Q: What does TASK give for ZnHfN<sub>2</sub> [#122]?
A: The computed band gap is 3.07 eV.

Task: estimate the r²SCAN result for SrLaIr4 [F-43m] (remark: without LO-TO splitting).
Answer: top optical phonon 186 cm⁻¹

Q: What does r²SCAN give for Al<sub>2</sub>SSe<sub>2</sub> [#9] ((010) plane strained biaxially by +2%)?
A: The energy relative to the unstrained cell is 4.408 meV/atom and the mean in-plane stress, positive in tension is 1.414 GPa.

Q: What does GGA-PBEsol give for In<sub>2</sub>Ga<sub>2</sub>SbAs<sub>3</sub> [#5]?
A: The volume is 26.7 Å³ per atom.

Q: What does DFT-LDA give for NaCaP [#129] (remark: doubtful: the cell is unstable against strain in DFT)?
A: The elastic constant C11 is 53.20 GPa, the elastic constant C12 is 0.02 GPa, the elastic constant C13 is 25.81 GPa, the elastic constant C33 is 44.06 GPa and the elastic constant C44 is -15.10 GPa.

Q: What does HSE give for γ-MoC [P-6m2] (-1% biaxial strain in the (0001) plane) (remark: without LO-TO splitting)?
A: The top optical phonon is 640 cm⁻¹.

Task: estimate the r²SCAN result for two-layer pseudowollastonite (calcium metasilicate) [#15] (-1.2% [001] uniaxial strain).
Answer: volume 13.2 Å³ per atom
When unstrained CaSiO3 (C2/c) is measured, the volume is 13.27 Å³/atom (diffraction).

Task: estimate the DFT-LDA result for ordered Si<sub>0.5</sub>Ge<sub>0.25</sub>Sn<sub>0.25</sub> [#166].
Answer: volume 23.2 Å³ per atom

Task: estimate the PET-OMAD-S (machine-learned potential) result for KTlInTaSe<sub>4</sub> [#23].
Answer: volume 29.8 Å³ per atom

Q: What does GGA-PBEsol give for TiNbN2 [Pmma]?
A: The density of states within about 0.2 eV of the Fermi level is 0.469 states/eV per atom, the shear modulus (Hill average) is 174.1 GPa, the Young's modulus (Hill average) is 441.8 GPa, the Poisson's ratio (Hill average) is 0.269, the longitudinal speed of sound in a polycrystal is 8.816 km/s and the transverse speed of sound in a polycrystal is 4.957 km/s.

Task: estimate the HSE result for Ga<sub>2</sub>Se<sub>2</sub>Te [#109] ((110) in-plane biaxial strain of -4.5%, no out-of-plane cell relaxation).
Answer: mean distance to the nearest neighbour 2.427 Å, shortest distance from Se to its first shell of neighbours 2.395 Å and longest distance from Se to its first shell of neighbours 2.454 Å

Q: What does GGA-PBEsol give for Ba2MnTeO6 [Fm-3m] (remark: not the ground state)?
A: The volume is 13.6 Å³ per atom.
Measurements on it find a volume of 13.82 Å³/atom (2 K, diffraction).

Task: estimate the PET-OMAD-S (machine-learned potential) result for Cd2Zn2STe3 [P3m1].
Answer: bulk modulus 46 GPa

Task: estimate the r²SCAN+D3(BJ) result for Sb2ZrO5 [Cmc21].
Answer: computed band gap 2.71 eV

Task: estimate the HSE result for monoclinic AgSeO3 [P21/m, no. 11] (+3% equibiaxial strain in (001)).
Answer: computed band gap 2.26 eV

Q: What does GGA-PBEsol give for AgZn<sub>2</sub>GaO<sub>4</sub> [#121]?
A: The density of states within about 0.2 eV of the Fermi level is 0.208 states/eV per atom, the shear modulus (Hill average) is 22.82 GPa, the Young's modulus (Hill average) is 64.81 GPa, the elastic constant C11 is 165.6 GPa, the elastic constant C12 is 137.2 GPa and the elastic constant C13 is 122.8 GPa.